Simulation summary

* thorium rhodium cadmium sulfide ThRh3CdS2 in R-3m: GGA-PBE formation enthalpy -0.79 eV/atom
* tungsten ruthenium tin boride W2Ru5SnB2 in P4/mbm: GGA-PBE formation enthalpy -0.15 eV/atom
* PbV2O6 in C2/m: r2SCAN+rVV10 formation enthalpy -2.31 eV/atom; vs expt.: PbV2O6 (Pnma): formation enthalpy -1842 kJ/mol (room-temperature solution calorimetry)
* magnesium nickel germanide Mg2NiGe in I4/mmm: GGA-PBE formation enthalpy -0.10 eV/atom
* zirconium iridium bismuth antimonide Zr2Ir2BiSb in P3m1: r2SCAN+D4 formation enthalpy -0.94 eV/atom
* iron tin selenide FeSnSe2 in P-3m1: GGA-PBE formation enthalpy -0.31 eV/atom
* nickel tungsten nitride NiWN2 in P-6m2: GGA-PBE formation enthalpy -0.09 eV/atom
* nickel hafnium oxide NiHfO3 in R-3: r2SCAN+U formation enthalpy -2.72 eV/atom
* protactinium nitride PaN2 in C2/m: GGA-PBEsol formation enthalpy -1.58 eV/atom
* CaPt6B4 in P-3m1, no spin: r²SCAN formation enthalpy -0.45 eV/atom
* lithium hexahydroxoplatinate(IV) in R3: r2SCAN+rVV10 formation enthalpy -1.26 eV/atom
* vanadium manganese iron silicide VMnFe4Si2 in P4/mmm: r²SCAN formation enthalpy -0.27 eV/atom
* sodium gold telluride NaAuTe in P6_3/mmc: HSEsol formation enthalpy -0.58 eV/atom
* bismuth nickelate in R3c: r2SCAN+U formation enthalpy -1.14 eV/atom
* vanadium iron beryllium boride VFe2BeB4 in Pmmm: GGA-PBE formation enthalpy -0.49 eV/atom
* Ba3BiN in P63/mmc: r2SCAN+rVV10 formation enthalpy -1.09 eV/atom